cubic tripotassium bismuthide, [110] axis strained uniaxially by +2% by SevenNet-l3i5+D3(BJ) (machine-learned potential) => E(ε) − E(0) 0.569 meV/atom, uniaxial stress (tension positive) 0.244 GPa
Ta2WRu (P4/mmm), [110] axis strained uniaxially by -3% by PBEsol => near-Fermi-level density of states (DOS, window half-width ≈ 0.2 eV) 0.431 states/eV per atom, E(ε) − E(0) 13.22 meV/atom, uniaxial stress (tension positive) -8.793 GPa
KNaTa2O6 (P4/mmm) by RPBE (remark: without LO-TO splitting) => highest phonon wavenumber at q = 0 (without LO–TO splitting) 829 cm^-1
GaAl2BN4 (P1) by PBE (remark: doubtful: the cells may differ in a second way, such as a distortion that only some of them made, so their differences needn't come from the stated change) => electron effective mass m* 0.45 m₀
In6TeSe2S3 (Cm), [100] axis strained uniaxially by -1.2% by r2SCAN+D3(BJ) => reciprocal of the direction-averaged inverse hole effective mass 0.245 m₀
Fe3Pd (Cmmm), under 3 GPa pressure by LAK => total magnetic moment per atom 2.2 μB/atom
SiSn (P63mc) by r2SCAN => second-order elastic constant C33 145.5 GPa, second-order elastic constant C44 33.95 GPa, ν (Hill average) 0.227, Vickers hardness (empirical model) 6.411 GPa, longitudinal sound velocity vl (polycrystalline) 5.176 km/s, isotropic aggregate VS 3.076 km/s
GaAl3O6 (R3) by LDA => calculated E_gap 5.1 eV [measured: GaAl3O6 (alloy, R-3c): band gap = 7.88 eV (film, XPS energy-loss onset)]
Ba2SrHf3O9 (P4/mmm) by PBE => electron effective mass m* 0.49 m₀
MgGeSi2O6 (R3) by PBE+U => reciprocal of the direction-averaged inverse hole effective mass 1.614 m₀
MoW3S8 (Imm2), ε_biax = -3% in the (010) plane by PBE+D3(BJ) => reciprocal of the direction-averaged inverse hole effective mass 0.811 m₀, E(ε) − E(0) 31.50 meV/atom, direction-averaged in-plane stress σip (positive for tension) -10.03 GPa
SrNi2As2 (I4/mmm), ε_biax = -1.2% in the (001) plane by PBE => cell length a 4.108 angstrom, cell length c 10.86 angstrom, crystallographic density Dx 6.431 g/cc, average nearest-neighbor distance 2.553 angstrom, shortest Ni–neighbor distance in the first coordination shell 2.370 angstrom, longest Ni bond length in the first coordination shell 2.370 angstrom [measured: unstrained SrNi2As2 (ThCr2Si2-type tetragonal, I4/mmm): a = 4.137, c = 10.188 Å (single crystal, 124 K, single-crystal x-ray diffraction)]
TaWTe4 (P-6m2) by r2SCAN+rVV10 (remark: doubtful: it includes the strain energy of another functional's geometry) => ΔHf -0.2 eV/atom
Sr2HfSnN4 (C2/m) by SevenNet-l3i5 (machine-learned potential) => ΔHf -0.9 eV/atom
Li6BiAs (P4/mmm) by LDA => second-order elastic constant C13 29.30 GPa, second-order elastic constant C33 60.53 GPa, second-order elastic constant C44 53.97 GPa, ν (Hill average) 0.176, longitudinal sound velocity vl (polycrystalline) 4.383 km/s, isotropic aggregate VS 2.748 km/s
Sc3SnC (Pm-3m) by PBEsol => ΔHf -0.9 eV/atom
Ni3Zn3CrO8 (C2/m) by r2SCAN => largest single-site spin moment (m_max) 2.300 μ_B
PbHg2I6 (R3m) by MACE-MPA-0+D3(BJ) (machine-learned potential) => ΔHf -0.7 eV/atom
YGaAl2O6 (R3) by MACE-MPA-0 (machine-learned potential) => total energy minus that of the R32 configuration in which 100% of pairs are unlike -62.30 meV/atom
MnAu (C2/m) by PBE => total magnetic moment per atom 0.0 μB/atom
AgCuHgI4 (P222), -2% biaxial strain in the (001) plane by PET-MAD-S 1.6 (machine-learned potential) => E(ε) − E(0) 1.896 meV/atom, direction-averaged in-plane stress σip (positive for tension) -0.439 GPa
boron nitride (F-43m) by PBE => electron effective mass m* 0.39 m₀
Co3InSnS2 (R-3m), +2.25% shear strain between [11-20] and [0001] by PBEsol => calculated direct band gap 0.376 eV
ZrTi2V2N5 (Immm), ε_biax = +0.5% in the (001) plane by PBE => near-Fermi-level density of states (DOS, window half-width ≈ 0.2 eV) 0.619 states/eV per atom, E(ε) − E(0) 0.781 meV/atom, direction-averaged in-plane stress σip (positive for tension) 2.627 GPa